ScCsO₂ in Pna2₁ by r2SCAN+rVV10 -> E_form -2.97 eV atom⁻¹
scandium oxyiodide in R-3m by r2SCAN+D4 -> E_form -2.74 eV atom⁻¹
Cd₃Li₂SiAs₄ in I-42m by r2SCAN meta-GGA -> E_form -0.42 eV atom⁻¹
FeMnN₂ in P4/mmm by r2SCAN meta-GGA -> E_form -0.24 eV atom⁻¹
Nb₃Ti in Cmcm by r2SCAN meta-GGA -> E_form 0.03 eV atom⁻¹
IrMgSb in P6₃/mmc by r2SCAN+rVV10 -> E_form -0.25 eV atom⁻¹
ZnOsSc₂ in Fm-3m by r2SCAN meta-GGA -> E_form -0.47 eV atom⁻¹
InScTe₂ in R-3m by r2SCAN+rVV10 -> E_form -0.99 eV atom⁻¹
CrMgN₂ in R-3m by r2SCAN meta-GGA -> E_form -0.84 eV atom⁻¹
CaOHF in Pmn2₁ by HSE06 hybrid DFT -> E_form -2.74 eV atom⁻¹
HgIn in P4/mmm by DFT (PBE) -> E_form -0.01 eV atom⁻¹
TlLiSe in Pnma by r2SCAN meta-GGA -> E_form -0.89 eV atom⁻¹
TiLiO₂ in I4₁/amd by DFT (PBEsol) -> E_form -2.74 eV atom⁻¹
PtAuTe3 in R3m, no spin by optB86b-vdW -> E_form -0.16 eV atom⁻¹
La2Al in I4/mcm by DFT (PBE) -> E_form -0.22 eV atom⁻¹
BaSrHfSnO6 in F-43m by HSE06 hybrid DFT -> E_form -2.86 eV atom⁻¹
BePbGeO₄ in Cm by r2SCAN meta-GGA -> E_form -1.98 eV atom⁻¹
PdNa₂H₄ in I4/mmm by r2SCAN meta-GGA -> E_form -0.28 eV atom⁻¹
aluminum oxide hydroxide in Cmc2₁ by r2SCAN+rVV10 -> E_form -2.54 eV atom⁻¹ [expt.: formation enthalpy = -996.1 kJ/mol (calorimetry)]
AlZnCoTi in F-43m by r2SCAN+rVV10 -> E_form -0.37 eV atom⁻¹
Li6O(PO4)Br in F-43m by r2SCAN meta-GGA -> E_form -2.32 eV atom⁻¹
Ag₂MnP₂ in P-3m1 by r2SCAN meta-GGA -> E_form 0.01 eV atom⁻¹
Be₂Mg₂P₂S in R-3m by r2SCAN meta-GGA -> E_form -0.89 eV atom⁻¹
tellurium dioxide in Pbcn by r2SCAN meta-GGA -> E_form -1.06 eV atom⁻¹ [expt.: TeO2 (P41212): formation enthalpy = -77.69 kcal/mol (298 K)]